Computed values

Q: What does r2SCAN+rVV10 give for a Sb_Te center in ordered Mg0.25Zn0.75Te (space group Pnma, orthorhombic)?
A: The room-temperature linewidth of the acceptor emission band is 0.30 eV and the Huang-Rhys factor of the defect is 14.7.

Task: estimate the r2SCAN+rVV10 result for the (001) surface of CsSiHSe (space group C2/m, monoclinic).
Answer: γ_surf 0.33 J m⁻²

Task: estimate the r2SCAN+rVV10 result for pyrite PtP2.
Answer: formation energy -0.80 eV/atom

Q: What does PBE barriers and bonds in kinetic Monte Carlo give for Pd on Pd(100) at −2% strain, at 368 K and 0.001 ML/s?
A: The log10 of the island density in cm⁻² is 12.13 and the bare area fraction of the seed at θ = 1 ML is 12.7 %.

Task: estimate the DFT (r2SCAN) result for AlHF2 (space group P1, triclinic).
Answer: formation energy -2.57 eV/atom

Task: estimate the PBEsol result for Si: the Si(001) surface with 1 Cl, 1 P and 4 H added, structure e65563.
Answer: ΔE vs. initial structure -4.48 eV

Q: What does DFT (r2SCAN) give for a H_i center in Os4PrB4 (space group P42/n, tetragonal) (remark: 4f moments left out)?
A: The interstitial hydrogen binding energy is -0.18 eV, the volume occupied by a single inserted H atom is 2.1 Å^3 and the change in total cell magnetisation on addition of one hydrogen atom is 0.00 μ_B.

Task: estimate the hybrid DFT (HSE06) result for CsPaO3 (space group Pm-3m).
Answer: calculated minimum vertical gap between the valence and conduction bands 4.93 eV

Q: What does HSE06+D3 give for AlCdI4 (space group P-1, triclinic)?
A: The calculated band gap is 3.24 eV.

Task: estimate the r2SCAN+rVV10 result for the (10-1) surface of La2C2Te (space group C2/m, monoclinic).
Answer: γ_surf 0.74 J m⁻²

Task: estimate the r2SCAN+rVV10 result for BiRa3BO3 (space group Pmn21, orthorhombic).
Answer: magnetic moment per atom 0.00 μB per atom

Q: What does DFT (r2SCAN) give for Re2ZnO8 (space group P-3m1, trigonal)?
A: The calculated minimum vertical gap between the valence and conduction bands is 4.59 eV.

Q: What does r2SCAN+rVV10 give for AlPdBa (space group P4/nmm, tetragonal)?
A: The mean atomic volume is 27.3 Å3/atom.

Task: estimate the Band-to-band tunnelling model with HSE06 gap and PBE momentum matrix elements result for 20 um 2H-BP with 2E15/cm3 doping (remark: an upper limit).
Answer: base-10 logarithm of the tunnel current density at breakdown -20 A/cm²

Q: What does DFT-PBE give for the (11-20) surface of AlB2-type YB2?
A: The γ_surf is 2.00 J m⁻².

Task: estimate the HSE (25% exact exchange, 33% in cubic BN) defect energies in mass action result for a crystal of BAs grown at anion share 0.4 and a temperature of 900 °C, with beryllium doping of 10^18.6 per cm³.
Answer: log10 of the hole concentration in cm⁻³ 18.51 and supersaturation (μ − μ_sat) -0.208 eV

Task: estimate the r2SCAN+rVV10 result for the (001) surface of BeNH (space group P4/nmm, tetragonal).
Answer: γ_surf 0.21 J m⁻²

Q: What does r2SCAN+rVV10 give for SnLi2PoO6 (space group R3, rhombohedral)?
A: The mean atomic volume is 10.9 Å3/atom.

In experiments on ZrNCl (R-3m), the volume is 17.29 Å³/atom (diffraction).
Q: What does HSE06+D3 give for beta-ZrNCl?
A: The mean atomic volume is 16.6 Å3/atom.

Task: estimate the DFT (r2SCAN) result for the (110) surface of IrCa3O (space group Pm-3m, cubic).
Answer: work function 2.67 eV

Task: estimate the DFT (r2SCAN) result for Cu3Mg5Sb5 (space group P3m1, trigonal).
Answer: mean atomic volume 22.1 Å3/atom

Task: estimate the r2SCAN+rVV10 result for TlHf2Te4 (space group P-3m1).
Answer: D_calc 8.36 g/cm^3, decomposition energy (negative if stable) 7 meV per atom, cohesive energy of the solid 4.51 eV/atom and total DOS at the Fermi energy 0.42 per eV per atom

Q: What does DFT-PBE give for the (0001) surface of Al10Ba7 (space group R-3m, rhombohedral)?
A: The work function is 2.16 eV.

Task: estimate the HSE06, with the vacuum from r2SCAN+rVV10 result for the (0001) surface of Te5O12F6 (space group P-3).
Answer: ionization energy (HSE06) 10.80 eV and electron affinity χ calculated with HSE06 7.37 eV

In the lab, PtK2Br6 (Fm-3m) shows a density of 4.66 g/cm³ (297 K).
Q: What does r2SCAN+rVV10 give for PtK2Br6 (space group P4/mnc, tetragonal)?
A: The D_calc is 4.71 g/cm^3, the decomposition energy (negative if stable) is -93 meV per atom and the cohesive energy of the solid is 3.02 eV/atom.

Q: What does HSE (32% exact exchange) give for S in Al48N48?
A: The ΔE_mix (unstrained binary reference) is 0 meV per cation.

Q: What does DFT (r2SCAN) give for IrBaF6 (space group R-3, rhombohedral)?
A: The formation energy is -2.73 eV/atom.

Task: estimate the DFT (r2SCAN) result for NbZr11K2Te8 (space group Amm2, orthorhombic).
Answer: formation energy -0.82 eV/atom

Task: estimate the hybrid DFT (HSE06) result for Li4MgTe3 (space group Ibca).
Answer: calculated band gap 3.33 eV

Task: estimate the hybrid DFT (HSE06) result for K2Mg2S3O12 (space group P213, cubic).
Answer: calculated minimum vertical gap between the valence and conduction bands 7.75 eV

Task: estimate the DFT (r2SCAN) result for Eu2H2S (space group P-3m1, trigonal).
Answer: magnetic moment per atom 2.80 μB per atom

Q: What does vdW-DF-cx give for Sr3O5H4 (space group R-3m, rhombohedral)?
A: The mean atomic volume is 13.2 Å3/atom.